Computed values

Co4Fe3NdO12 (P1) by PBE+U -> atomic volume 10.6 Å3/atom
SnSiO4 (Pmn21), -1% biaxial strain in the (001) plane by vdW-DF-C09 -> atomic volume 10.0 Å3/atom
ω-Zr (P6/mmm) by r2SCAN -> atomic volume 23.1 Å3/atom [experimental value: Zr (Im-3m): volume = 23.72 Å³/atom (diffraction)]
Hf5Al2C3 (R-3m) by PBEsol -> atomic volume 15.5 Å3/atom
PbGe (I-4m2) by PBE -> atomic volume 26.4 Å3/atom
MgSb2O6 (P42/mnm) by PBE -> atomic volume 11.6 Å3/atom [experimental value: volume = 10.97 Å³/atom (diffraction)]
TaC (F-43m) by MS2 -> atomic volume 13.8 Å3/atom [experimental value: TaC (Fm-3m): volume = 11.04 Å³/atom (diffraction)]
Al5Ta (R-3c), +2.25% axial strain in the [0001] direction by LDA -> atomic volume 15.9 Å3/atom
Sn6C5Ge (P3m1) by rev-vdW-DF2 -> atomic volume 18.0 Å3/atom
Bi2TeI (R-3m), (0001) in-plane biaxial strain of -1.2% by PBE+D3(BJ) -> atomic volume 36.3 Å3/atom
Al2GaInO6 (R3), (10-10) in-plane biaxial strain of -1.2% by LDA -> atomic volume 9.5 Å3/atom
ReO3-type WO3, (001) in-plane biaxial strain of -0.5% by PBEsol -> atomic volume 13.6 Å3/atom [experimental value: unstrained WO3 (P21/c): volume = 13.22 Å³/atom (diffraction)]
Pd2Ge (P6_3/mmc), at 6 GPa by PET-OMat-S (machine-learned potential) -> atomic volume 14.8 Å3/atom
L12 InPt3 by PBE -> atomic volume 16.7 Å3/atom [experimental value: volume = 15.86 Å³/atom (diffraction)]
Sn3GeO8 (C2/m), -4.5% axial strain in the [100] direction by PBE -> atomic volume 11.7 Å3/atom
ReTaS2Te2 (Imm2), (010) in-plane biaxial strain of +3% by SevenNet-0 (machine-learned potential) (remark: doubtful: it relaxed to a cell whose proportions differ from the given one's by over 8%) -> atomic volume 24.1 Å3/atom
Ga3PAsSb (P3m1) by PET-OMAD-S (machine-learned potential) -> atomic volume 23.6 Å3/atom
tetragonal Zr2Cu by r2SCAN -> atomic volume 19.3 Å3/atom [experimental value: volume = 19.33 Å³/atom (diffraction)]
InNO3 (R3m) by SevenNet-0 (machine-learned potential) (remark: doubtful: it relaxed to a cell whose proportions differ from the given one's by over 8%) -> atomic volume 17.0 Å3/atom
Bi2HfSrSb4 (P4/mmm), at 2 GPa by PBE -> atomic volume 27.8 Å3/atom
Al3LaC3 (P6_3/mmc), (0001) in-plane biaxial strain of -2.4% by SevenNet-0 (machine-learned potential) -> atomic volume 13.0 Å3/atom
Mg6SSe4Te (P3m1) by PET-OMat-S (machine-learned potential) -> atomic volume 27.4 Å3/atom
TiVCN (P4/mmm), +2% axial strain in the [001] direction by LDA -> atomic volume 9.0 Å3/atom
PbCuZr (P6_3/mmc), (0001) in-plane biaxial strain of +2.4% by PW91 -> atomic volume 20.6 Å3/atom